{"formula": "AuInBr₄", "sg": "C2/m", "xc": "DFT (r2SCAN)", "remark": "doubtful: it includes the strain energy of another functional's geometry", "enthalpy of formation [eV atom⁻¹]": -0.73}
{"formula": "Sc₅In₂N₇", "sg": "C2/m", "xc": "DFT (LDA)", "remark": "doubtful: it includes the strain energy of another functional's geometry", "enthalpy of formation [eV atom⁻¹]": -1.61}
{"formula": "rock-salt lead monoselenide", "observed": "formation enthalpy -99.5 kJ/mol (298.15 K, recalculated from 473-573 K data, electrochemical cell)", "xc": "LAK", "remark": "doubtful: it includes the strain energy of another functional's geometry", "enthalpy of formation [eV atom⁻¹]": -0.67}
{"formula": "Ag₂PbGeSe₄", "sg": "I4̄", "xc": "DFT (PBE)", "remark": "doubtful: it includes the strain energy of another functional's geometry", "enthalpy of formation [eV atom⁻¹]": -0.23}
{"formula": "Gd₂Pt₂In", "sg": "Pbam", "xc": "PBE+U", "enthalpy of formation [eV atom⁻¹]": -0.99}
{"formula": "TaSi₃C₂Ge₂", "sg": "P3m1", "xc": "DFT (PBE)", "enthalpy of formation [eV atom⁻¹]": 0.20}
{"formula": "IrNiSi₂", "sg": "Pmn2₁", "xc": "DFT (r2SCAN)", "enthalpy of formation [eV atom⁻¹]": -0.64}
{"formula": "Sn₂PtS₆", "sg": "P3̄m1", "xc": "PBE+D3(BJ)", "enthalpy of formation [eV atom⁻¹]": -0.50}
{"formula": "ordered ZnTe₀.₂₅Se₀.₇₅", "sg": "R3m", "xc": "MACE-MPA-0+D3(BJ) (machine-learned potential)", "enthalpy of formation [eV atom⁻¹]": -0.59}
{"formula": "TaMoCSi", "sg": "R3m", "xc": "LAK", "remark": "doubtful: it includes the strain energy of another functional's geometry", "enthalpy of formation [eV atom⁻¹]": -0.13}
{"formula": "KVW2O9", "sg": "Cmmm", "xc": "PBE+U", "enthalpy of formation [eV atom⁻¹]": -2.24}
{"formula": "NbRu2Al", "sg": "Fm-3m", "xc": "BLYP", "enthalpy of formation [eV atom⁻¹]": -0.66}
{"formula": "ordered Mg₀.₅Cd₀.₂₅Zn₀.₂₅O", "sg": "P3m1", "xc": "MACE-MPA-0 (machine-learned potential)", "enthalpy of formation [eV atom⁻¹]": -2.04}
{"formula": "Nb2Cr2CN", "sg": "P4mm", "xc": "DFT (PBEsol)", "enthalpy of formation [eV atom⁻¹]": -0.65}
{"formula": "Sc₂InN₃", "sg": "C2/m", "case": "C2/m ordered phase, 50% dissimilar pairs", "xc": "MACE-MPA-0 (machine-learned potential)", "enthalpy of formation [eV atom⁻¹]": -1.20}
{"formula": "ordered ZnS₀.₅Se₀.₅", "sg": "P3m1", "case": "P3m1 ordered phase, 12% dissimilar pairs", "xc": "DFT (PBE)", "enthalpy of formation [eV atom⁻¹]": -0.74}
{"formula": "Ti₂HfMoC₄", "sg": "P2/m", "xc": "LAK", "remark": "doubtful: it includes the strain energy of another functional's geometry", "enthalpy of formation [eV atom⁻¹]": -0.72}
{"formula": "ordered MgS₀.₆Te₀.₄", "sg": "I4̄m2", "xc": "PBEsol+D3(BJ)", "remark": "doubtful: it relaxed to a cell whose proportions differ from the given one's by over 8%", "enthalpy of formation [eV atom⁻¹]": -1.18}
{"formula": "Sr₂Mn₂O₅", "sg": "Pbam", "case": "spin-polarized, FM", "xc": "DFT (r2SCAN)", "remark": "doubtful: it includes the strain energy of another functional's geometry", "enthalpy of formation [eV atom⁻¹]": -2.66}
{"formula": "SrPbHfTiO₆", "sg": "Pmmm", "xc": "MACE-MPA-0 (machine-learned potential)", "enthalpy of formation [eV atom⁻¹]": -2.98}
{"formula": "Zn₃S₂Se", "sg": "C222", "xc": "MACE-MPA-0+D3(BJ) (machine-learned potential)", "enthalpy of formation [eV atom⁻¹]": -0.63}
{"formula": "ordered W₀.₅Mo₀.₅S₂", "sg": "Pm", "xc": "PET-MAD-S 1.6 (machine-learned potential)", "remark": "doubtful: it includes the strain energy of another functional's geometry", "enthalpy of formation [eV atom⁻¹]": -0.80}
{"formula": "HfWN₂", "sg": "P3̄m1", "xc": "DFT (PBE)", "enthalpy of formation [eV atom⁻¹]": -0.73}
{"formula": "Al₂O₂Te", "sg": "I4/mmm", "xc": "revTPSS", "remark": "doubtful: it includes the strain energy of another functional's geometry", "enthalpy of formation [eV atom⁻¹]": -1.75}
{"formula": "ordered Hf₀.₇₅Zr₀.₂₅O₂", "sg": "Cmmm", "xc": "PW91", "remark": "doubtful: it includes the strain energy of another functional's geometry", "enthalpy of formation [eV atom⁻¹]": -3.61}
{"formula": "beta-Si3N4", "sg": "P63/m", "case": "started as P63/m", "observed": "formation enthalpy -828 kJ/mol (powder, 298.15 K, fluorine combustion calorimetry)", "xc": "vdW-DF-C09", "enthalpy of formation [eV atom⁻¹]": -1.41}
{"formula": "SnGeBi2Te5", "sg": "P1", "case": "P1 order with 56% unlike pairs", "xc": "DFT (PBE)", "enthalpy of formation [eV atom⁻¹]": -0.19}
{"formula": "PbGeP₂", "sg": "P3m1", "xc": "RPBE+D3", "enthalpy of formation [eV atom⁻¹]": 0.07}
{"formula": "EuAu₂B₂", "sg": "Fddd", "xc": "PBE+U", "enthalpy of formation [eV atom⁻¹]": 0.09}
{"formula": "InAl₂Sb₃", "sg": "P3m1", "xc": "DFT (PBE)", "enthalpy of formation [eV atom⁻¹]": -0.14}
{"formula": "SrTi₂HfO₆", "sg": "R32", "xc": "MACE-MPA-0 (machine-learned potential)", "enthalpy of formation [eV atom⁻¹]": -3.08}
{"formula": "barium digermanate", "sg": "P1̄", "xc": "LAK", "remark": "doubtful: it includes the strain energy of another functional's geometry", "enthalpy of formation [eV atom⁻¹]": -2.22}